F2MnO2Sr2 in I4/mmm
functional: DFT (r2SCAN)
remark: not the ground state
average volume per atom: 14.5 Å³/atom

Sc2InYN4 in Cmmm
functional: PET-OMAD-S (machine-learned potential)
bulk modulus B: 185 GPa

HgS4TeZn4 in R3m
functional: DFT (PBEsol)
remark: without LO-TO splitting
highest optical phonon frequency at Γ: 332 cm^-1

BPd in Cmcm
functional: DFT (PBEsol)
average volume per atom: 10.1 Å³/atom

BaIn3LaZn in P3m1
functional: DFT (PBEsol)
formation enthalpy: -0.48 eV atom⁻¹

AlAsB3N3 in Cm, cell parameters taken from AlB3N3P
functional: vdW-DF2
density of states within about 0.2 eV of the Fermi energy: 0.106 states/eV per atom

ordered Ta1.5Nb0.5Mo in P4/mmm
functional: vdW-DF-cx
density of states within about 0.2 eV of the Fermi energy: 0.931 states/eV per atom

NbAuPd in Cmme
functional: rMS-RPBEl
remark: doubtful: it includes the strain energy of another functional's geometry
formation enthalpy: -0.16 eV atom⁻¹

Au2Pt in C2/m
functional: rMS-RPBEl
density of states within about 0.2 eV of the Fermi energy: 0.543 states/eV per atom

Cd2HgZnSe4 in R3m
functional: DFT (PBEsol)
formation enthalpy: -0.48 eV atom⁻¹

As2Se3 in C2/m, uniaxial [100] strain of -3%
functional: rVV10
ΔE vs. the undeformed cell: 3.214 meV atom⁻¹
longitudinal stress in uniaxial tension (+) or compression (−): -1.472 GPa

Ta2AlCo5 in C222, +2.4% uniaxial strain along [100], other dimensions held
functional: optB86b-vdW
density of states within about 0.2 eV of the Fermi energy: 0.971 states/eV per atom
spin polarisation of the electronic states near the Fermi level: -32.29 %
largest local magnetic moment (spin contribution): 0.971 Bohr magnetons

AlCeGaZn2 in Imm2
functional: PET-OMat-S (machine-learned potential)
lowest optical phonon frequency at Γ (imaginary shown as negative): 66.29 cm^-1

La7Zn in Fm-3m
functional: DFT (r2SCAN)
remark: doubtful
density of states within about 0.2 eV of the Fermi energy: 1.026 states/eV per atom

CsMgRbSe2 in I-4m2
functional: DFT (PBEsol)
median optical transition energy E_med: 4.480 eV

KScSe2 in R-3m
functional: DFT (PBEsol)
average volume per atom: 25.4 Å³/atom

Ag4Sb2Sr in R-3m
functional: MS-B86bl
density of states within about 0.2 eV of the Fermi energy: 0.151 states/eV per atom

C2CuNa in P4/mmm, +1% (110) biaxial strain
functional: DFT (r2SCAN)
calculated minimum direct energy gap: 1.200 eV

Al2BSb3 in I-4m2
functional: B3LYP
calculated minimum direct energy gap: 1.345 eV

CeO4Sn in P4/mmm, -4.5% (001) biaxial strain
functional: DFT (PBEsol)
remark: without LO-TO splitting
highest optical phonon frequency at Γ: 625 cm^-1

A15 Cr3Si, -1.2% (001) biaxial strain
functional: revTPSS
average volume per atom: 10.9 Å³/atom
expt.: unstrained Cr3Si (Pm-3n): volume 11.81 Å³/atom (diffraction)

Cu3In2O6Rh in C2/m
functional: PET-OMAD-S (machine-learned potential)
G_Hill: 37.02 GPa
Hill-averaged Young's modulus: 102.2 GPa
highest zone-center phonon frequency of the computed cell: 660.1 cm^-1
mixing enthalpy with respect to R-3m CuRhO2 and R-3m CuInO2: 13.99 meV atom⁻¹
Hill-averaged Poisson ratio: 0.380
v_L (polycrystal): 5.378 km/s

Ag2CsF3 in Immm
functional: hybrid DFT (HSE06)
calculated VBM–CBM gap: 2.41 eV

NbW2VC4 in Cmm2
functional: DFT (r2SCAN)
density of states within about 0.2 eV of the Fermi energy: 0.670 states/eV per atom

Ga2HgSeTe3 in P1
functional: DFT (PBEsol)
remark: doubtful
orientationally averaged electronic relative permittivity ε_r,∞: 11.54
mean long-wavelength refractive index: 3.397

B2 CoGa in Pm-3m
functional: hybrid DFT (HSE06)
density of states within about 0.2 eV of the Fermi energy: 0.272 states/eV per atom
average Fermi velocity: 6.131 10⁵ m/s

Cu3Sn in P63/mmc, -1.5% (11-20) biaxial strain
functional: hybrid DFT (HSE06)
calculated VBM–CBM gap: 0.00 eV
expt.: unstrained Cu3Sn (phase not stated): band gap 0 eV (a metal, no gap)

AlAs6Ga2In3 in P-4m2
functional: HISS
calculated minimum direct energy gap: 1.288 eV

AgNi2PdSn2 in Cmmm
functional: DFT (r2SCAN)
distance from palladium to the furthest atom in its first coordination sphere: 2.740 Å

TiSn2Te6 in P-31m
functional: HSE06+D3(BJ)
calculated VBM–CBM gap: 0.00 eV

AlBaGaSn2 in I-4m2
functional: DFT (PBEsol)
crystal density: 5.770 g/cc
average nearest-neighbor distance: 2.973 Å
unit-cell parameter a: 4.741 Å
lattice constant c: 12.07 Å
average of the 4 shortest interatomic distances from the Al site: 2.794 Å

NbO4Sc in C2/c
functional: optPBE-vdW
formation enthalpy: -3.32 eV atom⁻¹